{"compound": "Heusler LiNi2Ge", "space_group": "Fm-3m", "method": "PET-OMat-S (machine-learned potential)", "Voigt–Reuss–Hill shear modulus [GPa]": 36.04, "Young's modulus (Voigt–Reuss–Hill average) [GPa]": 99.03, "single-crystal elastic constant C11 [GPa]": 137.2, "single-crystal elastic constant C12 [GPa]": 127.9, "single-crystal elastic constant C44 [GPa]": 98.92, "Hill-averaged Poisson ratio": 0.374}
{"compound": "antifluorite Be2C", "system": "+1.6% [111] uniaxial strain", "method": "DFT-PBEsol", "Voigt–Reuss–Hill shear modulus [GPa]": 231.2, "Young's modulus (Voigt–Reuss–Hill average) [GPa]": 499.5, "total energy per atom referenced to zero strain [meV atom⁻¹]": 2.063, "tension-positive uniaxial stress [GPa]": 7.087, "Hill-averaged Poisson ratio": 0.080, "measured": "unstrained Be2C (Fm-3m): Young's modulus 350 GPa, Poisson's ratio 0.1"}
{"compound": "MgZn3F8", "space_group": "Immm", "method": "DFT-PBEsol", "Voigt–Reuss–Hill shear modulus [GPa]": 38.74, "Young's modulus (Voigt–Reuss–Hill average) [GPa]": 104.0, "highest Γ-point phonon frequency of the simulation cell [cm-1]": 509.5, "ΔE_mix vs. P42/mnm MgF2 and P42/mnm ZnF2 [meV atom⁻¹]": 1.444, "Hill-averaged Poisson ratio": 0.342, "longitudinal wave speed cL in a polycrystal [km/s]": 5.986}
{"compound": "HfGeO4", "space_group": "I4_1md", "method": "PET-OMAD-S (machine-learned potential)", "Voigt–Reuss–Hill shear modulus [GPa]": 97.21, "Young's modulus (Voigt–Reuss–Hill average) [GPa]": 252.8, "highest Γ-point phonon frequency of the simulation cell [cm-1]": 819.5, "ΔE_mix vs. P42/mnm GeO2 and P42/mnm HfO2 [meV atom⁻¹]": 82.20, "Hill-averaged Poisson ratio": 0.300, "longitudinal wave speed cL in a polycrystal [km/s]": 6.533}
{"compound": "GaAl2N3", "space_group": "I4/mmm", "system": "-2.25% (100) biaxial strain", "method": "DFT-PBEsol", "Voigt–Reuss–Hill shear modulus [GPa]": 220.1, "Young's modulus (Voigt–Reuss–Hill average) [GPa]": 528.6, "total energy per atom referenced to zero strain [meV atom⁻¹]": 18.66, "mean in-plane stress (negative in compression) [GPa]": -15.37, "Hill-averaged Poisson ratio": 0.201}
{"compound": "MgGeN2", "space_group": "P3m1", "system": "-3% (0001) biaxial strain", "method": "DFT-PBEsol", "Voigt–Reuss–Hill shear modulus [GPa]": 72.78, "Young's modulus (Voigt–Reuss–Hill average) [GPa]": 190.6, "single-crystal elastic constant C11 [GPa]": 303.6, "single-crystal elastic constant C12 [GPa]": 128.7, "single-crystal elastic constant C13 [GPa]": 77.70}
{"compound": "C15 ScAl2", "space_group": "Fd-3m", "method": "PET-OMAD-S (machine-learned potential)", "Voigt–Reuss–Hill shear modulus [GPa]": 60.30, "Young's modulus (Voigt–Reuss–Hill average) [GPa]": 144.7, "single-crystal elastic constant C11 [GPa]": 167.9, "single-crystal elastic constant C12 [GPa]": 36.33, "single-crystal elastic constant C44 [GPa]": 56.89, "Hill-averaged Poisson ratio": 0.199}
{"compound": "IrPtAg2", "space_group": "P4/mmm", "method": "PET-OMat-S (machine-learned potential)", "Voigt–Reuss–Hill shear modulus [GPa]": 41.05, "Young's modulus (Voigt–Reuss–Hill average) [GPa]": 113.6, "single-crystal elastic constant C11 [GPa]": 274.0, "single-crystal elastic constant C12 [GPa]": 118.5, "single-crystal elastic constant C13 [GPa]": 128.6, "single-crystal elastic constant C33 [GPa]": 190.9}
{"compound": "GaBP2", "space_group": "P3m1", "system": "+2% biaxial strain in the (0001) plane", "method": "DFT-PBEsol", "Voigt–Reuss–Hill shear modulus [GPa]": 76.48, "Young's modulus (Voigt–Reuss–Hill average) [GPa]": 182.1, "single-crystal elastic constant C11 [GPa]": 191.5, "single-crystal elastic constant C12 [GPa]": 41.25, "single-crystal elastic constant C13 [GPa]": 34.42}
{"compound": "zinc-blende GaN", "space_group": "F-43m", "method": "DFT-PBEsol", "Voigt–Reuss–Hill shear modulus [GPa]": 106.9, "Young's modulus (Voigt–Reuss–Hill average) [GPa]": 269.7, "single-crystal elastic constant C11 [GPa]": 271.2, "single-crystal elastic constant C12 [GPa]": 146.9, "single-crystal elastic constant C44 [GPa]": 153.8, "measured": "C11 285 GPa (4.7 K, picosecond acoustics); GaN (F-43m): Young's modulus 293 GPa (film, Berkovich nanoindentation), C12 149 GPa (film, 515 nm, 295 K, surface Brillouin scattering), C44 157.7 GPa (film, 515 nm, 295 K, surface Brillouin scattering); GaN (P63mc): shear modulus 118 GPa"}
{"compound": "geikielite (MgTiO3)", "method": "DFT-PBEsol", "Voigt–Reuss–Hill shear modulus [GPa]": 89.96, "Young's modulus (Voigt–Reuss–Hill average) [GPa]": 230.5, "single-crystal elastic constant C11 [GPa]": 331.4, "single-crystal elastic constant C12 [GPa]": 144.7, "single-crystal elastic constant C13 [GPa]": 93.52}
{"compound": "ZnO", "space_group": "Cmc21", "method": "DFT-PBEsol", "Voigt–Reuss–Hill shear modulus [GPa]": 39.80, "Young's modulus (Voigt–Reuss–Hill average) [GPa]": 109.4, "Hill-averaged Poisson ratio": 0.375, "longitudinal wave speed cL in a polycrystal [km/s]": 5.902, "isotropic aggregate VS [km/s]": 2.643, "Debye temperature from elastic wave velocities [K]": 389.2, "measured": "ZnO (P63mc): Young's modulus 123.5 GPa (ceramic, pore-free), transverse speed of sound 3 km/s; ZnO (hexagonal, P63mc): shear modulus 45 GPa (polycrystal, 293 K), Poisson's ratio 0.358 (polycrystal, 293 K); ZnO (hexagonal, point group 6mm, P63mc): longitudinal speed of sound 6400 m/s (single crystal, extensional mode); ZnO (wurtzite, P63mc): Debye temperature 416 K (extrapolated to 0 K)"}
{"compound": "CdZn3O4", "space_group": "P-43m", "method": "DFT-PBEsol", "Voigt–Reuss–Hill shear modulus [GPa]": 30.15, "Young's modulus (Voigt–Reuss–Hill average) [GPa]": 84.20, "single-crystal elastic constant C11 [GPa]": 155.7, "single-crystal elastic constant C12 [GPa]": 125.2, "single-crystal elastic constant C44 [GPa]": 47.43}
{"compound": "FeSeS", "space_group": "Pmn2_1", "method": "DFT-PBEsol", "Voigt–Reuss–Hill shear modulus [GPa]": 117.0, "Young's modulus (Voigt–Reuss–Hill average) [GPa]": 280.1, "highest Γ-point phonon frequency of the simulation cell [cm-1]": 411.6, "ΔE_mix vs. Pnnm FeS2 and Pnnm FeSe2 [meV atom⁻¹]": 20.84, "Hill-averaged Poisson ratio": 0.197, "longitudinal wave speed cL in a polycrystal [km/s]": 6.964}
{"compound": "CaTl3", "space_group": "Pm-3m", "method": "PET-OMAD-S (machine-learned potential)", "Voigt–Reuss–Hill shear modulus [GPa]": 15.71, "Young's modulus (Voigt–Reuss–Hill average) [GPa]": 41.29, "single-crystal elastic constant C11 [GPa]": 52.00, "single-crystal elastic constant C12 [GPa]": 29.67, "single-crystal elastic constant C44 [GPa]": 19.74, "Hill-averaged Poisson ratio": 0.315}
{"compound": "TiNbCN", "space_group": "P3m1", "method": "PET-OMat-S (machine-learned potential)", "Voigt–Reuss–Hill shear modulus [GPa]": 108.7, "Young's modulus (Voigt–Reuss–Hill average) [GPa]": 284.9, "single-crystal elastic constant C11 [GPa]": 444.8, "single-crystal elastic constant C12 [GPa]": 153.1, "single-crystal elastic constant C13 [GPa]": 106.2, "single-crystal elastic constant C33 [GPa]": 648.6, "measured": "TiNbCN (alloy, Fm-3m): Young's modulus 460 GPa (sound velocity)"}
{"compound": "LiGa", "space_group": "Fd-3m", "method": "optB86b-vdW", "Voigt–Reuss–Hill shear modulus [GPa]": 27.66, "Young's modulus (Voigt–Reuss–Hill average) [GPa]": 68.55, "single-crystal elastic constant C11 [GPa]": 61.73, "single-crystal elastic constant C12 [GPa]": 34.76, "single-crystal elastic constant C44 [GPa]": 44.57, "Hill-averaged Poisson ratio": 0.239}
{"compound": "AuAlGa", "space_group": "F-43m", "system": "m/n superlattice, m = 1, n = 1", "method": "PET-OMAD-S (machine-learned potential)", "Voigt–Reuss–Hill shear modulus [GPa]": 19.63, "Young's modulus (Voigt–Reuss–Hill average) [GPa]": 55.07, "highest Γ-point phonon frequency of the simulation cell [cm-1]": 226.3, "Hill-averaged Poisson ratio": 0.403, "longitudinal wave speed cL in a polycrystal [km/s]": 3.684, "isotropic aggregate VS [km/s]": 1.484}
{"compound": "chalcopyrite LiInTe2", "space_group": "I-42d", "method": "DFT-PBEsol", "Voigt–Reuss–Hill shear modulus [GPa]": 10.33, "Young's modulus (Voigt–Reuss–Hill average) [GPa]": 27.37, "single-crystal elastic constant C11 [GPa]": 33.36, "single-crystal elastic constant C12 [GPa]": 19.94, "single-crystal elastic constant C13 [GPa]": 22.85}
{"compound": "Li4Zn4AsP3", "space_group": "P-43m", "method": "PET-OMAD-S (machine-learned potential)", "Voigt–Reuss–Hill shear modulus [GPa]": 49.86, "Young's modulus (Voigt–Reuss–Hill average) [GPa]": 119.1, "highest Γ-point phonon frequency of the simulation cell [cm-1]": 399.4, "ΔE_mix vs. F-43m LiZnP and F-43m LiZnAs [meV atom⁻¹]": 3.752, "Hill-averaged Poisson ratio": 0.194, "longitudinal wave speed cL in a polycrystal [km/s]": 5.697}
{"compound": "B2 ScAg", "method": "PET-OMAD-S (machine-learned potential)", "Voigt–Reuss–Hill shear modulus [GPa]": 32.17, "Young's modulus (Voigt–Reuss–Hill average) [GPa]": 85.75, "single-crystal elastic constant C11 [GPa]": 107.4, "single-crystal elastic constant C12 [GPa]": 74.56, "single-crystal elastic constant C44 [GPa]": 50.31, "highest Γ-point phonon frequency of the simulation cell [cm-1]": 212.7}
{"compound": "rock-salt CaSe", "space_group": "Fm-3m", "system": "+1.2% biaxial strain in the (001) plane", "method": "DFT-PBEsol", "Voigt–Reuss–Hill shear modulus [GPa]": 33.46, "Young's modulus (Voigt–Reuss–Hill average) [GPa]": 81.50, "total energy per atom referenced to zero strain [meV atom⁻¹]": 2.496, "mean in-plane stress (negative in compression) [GPa]": 1.486, "Hill-averaged Poisson ratio": 0.218}
{"compound": "Sr3CaF8", "space_group": "Pm-3m", "method": "DFT-PBEsol", "Voigt–Reuss–Hill shear modulus [GPa]": 35.56, "Young's modulus (Voigt–Reuss–Hill average) [GPa]": 92.35, "highest Γ-point phonon frequency of the simulation cell [cm-1]": 365.4, "ΔE_mix vs. Fm-3m CaF2 and Fm-3m SrF2 [meV atom⁻¹]": 10.38, "Hill-averaged Poisson ratio": 0.299, "longitudinal wave speed cL in a polycrystal [km/s]": 5.488}
{"compound": "RbKBr2", "space_group": "P4/mmm", "method": "PET-OMAD-S (machine-learned potential)", "Voigt–Reuss–Hill shear modulus [GPa]": 7.32, "Young's modulus (Voigt–Reuss–Hill average) [GPa]": 18.77, "highest Γ-point phonon frequency of the simulation cell [cm-1]": 101.5, "ΔE_mix vs. Fm-3m KBr and Fm-3m RbBr [meV atom⁻¹]": 7.094, "Hill-averaged Poisson ratio": 0.282, "longitudinal wave speed cL in a polycrystal [km/s]": 2.779}